First-principles data

With PET-OMat-S (machine-learned potential), we obtain for TaHf2NbGe4 [#47] a G_Hill of 39.68 GPa and an aggregate Young's modulus Y (VRH) of 108.1 GPa.

With MACE-MPA-0 (machine-learned potential), we obtain for ordered In0.5Al1.5O3 [#6] a G_Hill of 35.13 GPa, an aggregate Young's modulus Y (VRH) of 97.05 GPa, a ν_VRH of 0.381, an aggregate compressional wave velocity V_P of 6.497 km s⁻¹, a polycrystalline transverse sound velocity of 2.845 km s⁻¹ and a θ_D from the mean sound velocity of 427.9 K.

With EAM (force field), we obtain for Fe6CoPt [#123] a G_Hill of 85.35 GPa, an aggregate Young's modulus Y (VRH) of 225.4 GPa, a stiffness matrix element C11 of 363.2 GPa, a stiffness matrix element C12 of 96.57 GPa, a stiffness matrix element C13 of 178.0 GPa and a stiffness matrix element C33 of 257.0 GPa.

Calculations on ZrCd3 [#139] with PET-OMAD-S (machine-learned potential) yield a G_Hill of 29.87 GPa, an aggregate Young's modulus Y (VRH) of 79.90 GPa, a stiffness matrix element C11 of 122.8 GPa, a stiffness matrix element C12 of 56.31 GPa, a stiffness matrix element C13 of 74.54 GPa and a stiffness matrix element C33 of 87.22 GPa.

Calculations on GaAl2Bi3 [#156] with PBEsol yield a G_Hill of 21.90 GPa, an aggregate Young's modulus Y (VRH) of 56.13 GPa, a stiffness matrix element C11 of 76.19 GPa, a stiffness matrix element C12 of 27.94 GPa, a stiffness matrix element C13 of 24.40 GPa and a stiffness matrix element C33 of 80.18 GPa.

With PBEsol, we obtain for LiI [#186] a G_Hill of 4.60 GPa, an aggregate Young's modulus Y (VRH) of 12.59 GPa, a stiffness matrix element C11 of 22.13 GPa, a stiffness matrix element C12 of 13.26 GPa and a stiffness matrix element C13 of 12.19 GPa. When LiI (NaCl structure, Fm-3m) is measured, the Young's modulus is 27.45 GPa (polycrystal, 298 K, Voigt-Reuss-Hill average of single-crystal constants, from single-crystal elastic constants). When LiI (rock salt, Fm-3m) is measured, the shear modulus is 10.89 GPa (single crystal, 295 K, Hill average of single-crystal constants, ultrasonic pulse).

With MACE-MPA-0 (machine-learned potential), we obtain for TaIrAl2 [#119] a G_Hill of 58.21 GPa, an aggregate Young's modulus Y (VRH) of 159.9 GPa, a stiffness matrix element C11 of 267.2 GPa, a stiffness matrix element C12 of 185.8 GPa, a stiffness matrix element C13 of 183.2 GPa and a stiffness matrix element C33 of 253.9 GPa.

With MACE-MPA-0 (machine-learned potential), we obtain for ZrV2N3 [#139] (remark: doubtful: the cell is unstable against strain in DFT) a G_Hill of 55.45 GPa, an aggregate Young's modulus Y (VRH) of 153.0 GPa, a stiffness matrix element C11 of 389.5 GPa, a stiffness matrix element C12 of 203.6 GPa, a stiffness matrix element C13 of 117.3 GPa and a stiffness matrix element C33 of 298.9 GPa.

With PET-OMAD-S (machine-learned potential), we obtain for wurtzite CdO a G_Hill of 13.03 GPa, an aggregate Young's modulus Y (VRH) of 37.48 GPa, a stiffness matrix element C11 of 129.9 GPa, a stiffness matrix element C12 of 102.9 GPa, a stiffness matrix element C13 of 93.01 GPa and a stiffness matrix element C33 of 101.8 GPa.

Calculations on ScInAl2O6 [#146] with MACE-MPA-0+D3(BJ) (machine-learned potential) yield a G_Hill of 101.2 GPa, an aggregate Young's modulus Y (VRH) of 254.8 GPa, a stiffness matrix element C11 of 372.5 GPa, a stiffness matrix element C12 of 159.8 GPa, a stiffness matrix element C13 of 92.16 GPa and a stiffness matrix element C33 of 229.0 GPa.

Calculations on ZB GaAs with PBE yield a G_Hill of 40.38 GPa, an aggregate Young's modulus Y (VRH) of 99.25 GPa, a stiffness matrix element C11 of 99.32 GPa, a stiffness matrix element C12 of 41.85 GPa, a stiffness matrix element C44 of 50.72 GPa and a ν_VRH of 0.229. In the lab, GaAs (F-43m) shows a shear modulus of 46.6 GPa, a Young's modulus of 117 GPa, a C11 of 119 GPa (cubic, 298 K), a C12 of 53.5 GPa (293 K), a C44 of 59.44 GPa (zincblende, single crystal, 298 K, adiabatic) and a Poisson's ratio of 0.25.

With PET-MAD-S 1.6 (machine-learned potential), we obtain for CdCuS2 [#156] a G_Hill of 17.62 GPa, an aggregate Young's modulus Y (VRH) of 48.61 GPa, a stiffness matrix element C11 of 90.76 GPa, a stiffness matrix element C12 of 54.33 GPa, a stiffness matrix element C13 of 47.45 GPa and a stiffness matrix element C33 of 130.4 GPa.

With WC, we obtain for ordered In0.5Ga0.5Sb [#156] (remark: doubtful) a G_Hill of 22.31 GPa, an aggregate Young's modulus Y (VRH) of 57.53 GPa, a stiffness matrix element C11 of 75.46 GPa, a stiffness matrix element C12 of 33.44 GPa, a stiffness matrix element C13 of 24.37 GPa and a stiffness matrix element C33 of 94.91 GPa.

With PBEsol, we obtain for cubic perovskite KMnF3 a G_Hill of 28.25 GPa, an aggregate Young's modulus Y (VRH) of 74.60 GPa, a maximum atom-resolved spin moment of 4.064 μ_B, a ν_VRH of 0.321, an aggregate compressional wave velocity V_P of 5.548 km s⁻¹ and a polycrystalline transverse sound velocity of 2.851 km s⁻¹. Measurements on it find a shear modulus of 30.96 GPa (cubic perovskite, 298 K, Hill average of single-crystal elastic constants, ultrasonic pulse), an ordered moment of 5.1 μB (perovskite, for Mn, neutron diffraction), a Poisson's ratio of 0.294 (perovskite, single crystal, 298 K, Hill average of single-crystal constants, ultrasonic pulse), a longitudinal speed of sound of 5.62 km/s (perovskite structure, polycrystal) and a transverse speed of sound of 3.08 km/s (perovskite structure, polycrystal).

Calculations on hexagonal close-packed Ru with GFN1-xTB (tight binding) yield a G_Hill of 146.6 GPa, an aggregate Young's modulus Y (VRH) of 358.6 GPa, a stiffness matrix element C11 of 411.6 GPa, a stiffness matrix element C12 of 114.9 GPa, a stiffness matrix element C13 of 106.6 GPa and a stiffness matrix element C33 of 468.8 GPa. In the lab, Ru (P63/mmc) shows a shear modulus of 173 GPa (hcp), a Young's modulus of 430 GPa, a C11 of 563 GPa, a C12 of 188 GPa (hcp, 300 K), a C13 of 168.2 GPa (hcp, single crystal, 298 K) and a C33 of 624.2 GPa (hcp).

With PET-MAD-S 1.6 (machine-learned potential), we obtain for Ti3W3Sb2 [#155] a G_Hill of 91.23 GPa, an aggregate Young's modulus Y (VRH) of 233.4 GPa, a stiffness matrix element C11 of 299.3 GPa, a stiffness matrix element C12 of 117.2 GPa, a stiffness matrix element C13 of 120.5 GPa and a stiffness matrix element C33 of 270.5 GPa.

Calculations on ZnSe [#186] (on the lattice of ZnS) with PBEsol yield a G_Hill of 18.18 GPa, an aggregate Young's modulus Y (VRH) of 51.96 GPa, a stiffness matrix element C11 of 144.5 GPa, a stiffness matrix element C12 of 121.2 GPa and a stiffness matrix element C13 of 97.42 GPa. Experiment gives unstrained ZnSe (F-43m) a shear modulus of 29.1 GPa. Experiment gives unstrained ZnSe (zincblende, F-43m) a Young's modulus of 67 GPa.

With SevenNet-0 (machine-learned potential), we obtain for HfPd5 [#216] a G_Hill of 31.76 GPa, an aggregate Young's modulus Y (VRH) of 89.01 GPa, a stiffness matrix element C11 of 182.2 GPa, a stiffness matrix element C12 of 133.9 GPa and a stiffness matrix element C44 of 38.15 GPa.

With PBEsol, we obtain for In2ScAlN4 [#6] a G_Hill of 56.92 GPa and an aggregate Young's modulus Y (VRH) of 151.6 GPa.

Calculations on rock-salt TiC with PBEsol (remark: doubtful) yield a G_Hill of 190.9 GPa, a ν_VRH of 0.211, an aggregate compressional wave velocity V_P of 10.19 km s⁻¹, a polycrystalline transverse sound velocity of 6.166 km s⁻¹ and a θ_D from the mean sound velocity of 944.8 K. Experiment gives TiC (Fm-3m) a shear modulus of 186 GPa (single crystal, 298 K), a Poisson's ratio of 0.19, a longitudinal speed of sound of 10.03 km/s (298 K), a transverse speed of sound of 6.1 km/s (ceramic, 96% dense, pulse-echo ultrasonic) and a Debye temperature of 841 K.

With PET-OMAD-S (machine-learned potential), we obtain for Nb3VC2N2 [R3m] a G_Hill of 127.5 GPa, an aggregate Young's modulus Y (VRH) of 333.3 GPa, a stiffness matrix element C11 of 455.3 GPa, a stiffness matrix element C12 of 175.0 GPa, a stiffness matrix element C13 of 229.3 GPa and a stiffness matrix element C33 of 410.6 GPa.

With PBE, we obtain for hexagonal WSi2 [#181] a G_Hill of 147.7 GPa, an aggregate Young's modulus Y (VRH) of 362.2 GPa, a stiffness matrix element C11 of 423.1 GPa, a stiffness matrix element C12 of 78.69 GPa, a stiffness matrix element C13 of 142.6 GPa and a stiffness matrix element C33 of 412.1 GPa. In the lab, WSi2 (I4/mmm) shows a shear modulus of 204 GPa and a Young's modulus of 468 GPa.

Calculations on TaTi2IrO8 [#47] with PET-OMat-S (machine-learned potential) yield a G_Hill of 93.64 GPa, an aggregate Young's modulus Y (VRH) of 247.3 GPa, a ν_VRH of 0.320, an aggregate compressional wave velocity V_P of 6.920 km s⁻¹, a polycrystalline transverse sound velocity of 3.559 km s⁻¹ and a θ_D from the mean sound velocity of 530.8 K.

Calculations on Ca3GeSe4 [#47] with PBEsol yield a G_Hill of 34.26 GPa, an aggregate Young's modulus Y (VRH) of 84.97 GPa, a ν_VRH of 0.240, an aggregate compressional wave velocity V_P of 4.824 km s⁻¹ and a polycrystalline transverse sound velocity of 2.821 km s⁻¹.